First-principles data

compound; symmetry; case; method; result
Al3Fe4; P1, no. 1; -; r2SCAN; "rms Fermi velocity 1.40 10⁵ m/s; a-axis plasma energy ħω_p 1.20 eV; b-axis plasma frequency 1.54 eV; ωp (E ∥ c) 1.53 eV"
RuScGe; P-62m, no. 189; -; r²SCAN+rVV10; "mass density 7.58 g/cm3; energy above the convex hull of competing phases -125 meV per atom; cohesive energy per atom 5.85 eV/atom; DOS at EF 0.27 per eV per atom"
Hf2S3; C2/m, no. 12; -; LDA; net magnetization 0.00 μB per atom
LiSnSbSe3; P3m1; (10-13) surface; r²SCAN+rVV10; surface formation energy 0.35 J m-2
Sc3AuO6(110) slab; P-1, no. 2; -; HSE06, as a correction to r²SCAN; "HSE06 electron affinity 3.86 eV; IP (HSE06, most stable facet) 7.43 eV"
YbNaSe2; R-3m, no. 166; -; r²SCAN+rVV10; formation enthalpy -1.77 eV/atom
PbBa2B6O12; R-3, no. 148; -; an estimate of Ce³⁺'s light (r²SCAN+U ΔSCF and a learned potential's force constants, scaled to measurement); predicted energy of the 5d–4f luminescence of Ce³⁺ 3.55 eV
Sc5TaN6; C2/m; interstitial P; r2SCAN; total magnetic moment of the cell with one extra P atom relative to the pristine cell 0.00 μ_B